Y2Ir3Zn [R-3m, #166] by r2SCAN -> calculated band gap 0.00 eV
Cu3Pt [Pm-3m, #221] by rMS-RPBEl -> calculated band gap 0.00 eV; vs measured: band gap 0 eV (ordered L1_2, metallic, no gap)
Hf3TaC2N2 [P4/mmm, #123], using the Hf3ZrC2N2 cell parameters by HSE06 -> calculated band gap 0.00 eV
BaTa2As2O11 [R-3m, #166] by GW (G0W0@HSE06) -> calculated band gap 5.25 eV
Pb6S2Se3Te [P2/m, #10] by HSE06 -> calculated band gap 0.77 eV
Sr3Al2As4 [C2/c] by HSE06 -> calculated band gap 1.81 eV
KMg4As3 [P4/mmm], on the lattice of KMg4Sb3 by M06-HF -> calculated band gap 5.13 eV
C15 NbCo2 [Fd-3m], +3% uniaxial strain along [111] by HSE12s -> calculated band gap 0.00 eV; vs measured: unstrained NbCo2 (MgCu2 type, Fd-3m): band gap 0 eV (a metal, no gap)
CaAu3Si [I4mm, #107] by HSE06 (remark: doubtful: it relaxed to a cell whose proportions differ from the given one's by over 8%) -> calculated band gap 0.00 eV
Y2LuCd3 [P-3m1, #164] by WC -> calculated band gap 0.00 eV
HgZnSn2Sb4 [I-4, #82], under +4.5% shear between [110] and [001] by PBE0 (remark: doubtful: the k-mesh, or the interpolation on it, may be too coarse) -> calculated band gap 0.60 eV
NaTlTe2 [R-3m, #166] by N12-SX -> calculated band gap 0.00 eV
cinnabar mercury telluride by HSE06 -> calculated band gap 1.36 eV; vs measured: HgTe (F-43m): band gap 0 eV (a semimetal, at an unstated temperature)
elpasolite Cs2KGaF6 by HSE06 -> calculated band gap 8.49 eV
In3GaSe2S2 [R3m, #160], under biaxial strain of -1% in the (0001) plane by HSE06+D3(BJ) -> calculated band gap 1.70 eV
magnesium oxide (MgO) [P3m1, #156], using the ZnO cell parameters by HSE06 -> calculated band gap 5.25 eV; vs measured: unstrained MgO (phase not stated): band gap 7.8 eV (bulk value, approximate)